AlBN2 [P3m1, No. 156], under biaxial strain of -0.75% in the (0001) plane | GW (G0W0@PBE) | calculated energy band gap: 5.47 eV
ZnMg2O3 [I4/mmm, No. 139], under biaxial strain of -0.5% in the (100) plane | MACE-MPA-0 (machine-learned potential) | E_strained − E_unstrained: 0.509 meV per atom | average of the two in-plane principal stresses (tension taken as positive): -1.668 GPa
MnB4 [Immm, No. 71], ++− spin pattern | PBEsol | unit-cell parameter a: 2.931 angstrom | lattice parameter b: 4.586 angstrom | length of lattice vector c: 5.347 angstrom | D_calc: 4.536 g/cm3 | avg. NN distance rNN: 1.772 angstrom [expt.: MnB4 (C2/m): density = 4.45 g/cm³ (X-ray density)]
C8H6N2S6 [P21/c, No. 14], at 1 gigapascals | r2SCAN+D3(BJ) | longest C–neighbour distance in the first coordination sphere: 1.446 angstrom | volume change: -6.598 %
Ti8SiC3 [R-3m], +2.4% biaxial strain in the (10-10) plane | OFR2 | DOS within ~0.4 eV of EF: 0.730 states/eV per atom
ordered Hf0.75Ti0.25S2, two-dimensional crystal, strained -1.5% along both in-plane axes | HSE06 | avg. NN distance rNN: 2.481 angstrom | z_max − z_min of the atomic positions: 2.986 angstrom | shortest S–neighbor distance in the first coordination shell: 2.414 angstrom | longest S–neighbour distance in the first coordination sphere: 2.545 angstrom
CdAg7 [Fmmm, No. 69] | rMS-RPBEl | DOS within ~0.2 eV of EF: 0.266 states/eV per atom
In5Al2P5As2 [Imm2] | SevenNet-0+D3(BJ) (machine-learned potential) | Debye temperature ΘD from the average sound velocity: 276.0 K
NbS2 [P-6m2], at 3 GPa | GFN1-xTB (tight binding) (remark: doubtful: it relaxed to a cell whose proportions differ from the given one's by over 8%) | DOS within ~0.2 eV of EF: 0.900 states/eV per atom | mean carrier speed at the Fermi energy: 2.280 10⁵ m/s
Mg2VO3 [Immm] | PBEsol | electron effective mass: 0.39 m0
RuCr3Mo2Mn2 [Pmmm, No. 47] | PBEsol (remark: doubtful) | net spin moment: 0.39 μB per atom
hexagonal TiBaSe3, under uniaxial strain of -2% in the [0001] direction | PBEsol | calculated energy band gap: 0.00 eV [expt.: unstrained TiBaSe3 (P63/mmc): band gap = 0.2 eV (polarised FTIR transmission)]
Li2I3BrF2 [I4mm, No. 107] | HSE06 | calculated lowest direct bandgap: 1.007 eV
TaCrIr6 [P4/mmm] | PBEsol+SOC | net spin moment: 0.15 μB per atom
V2TaS3Se3 [Cm, No. 8], same cell size and shape as TaMo2S3Se3 | rev-vdW-DF2 | net spin moment: 0.24 μB per atom
MgLaYO4 [Aem2] | SCAN | electron effective mass: 1.13 m0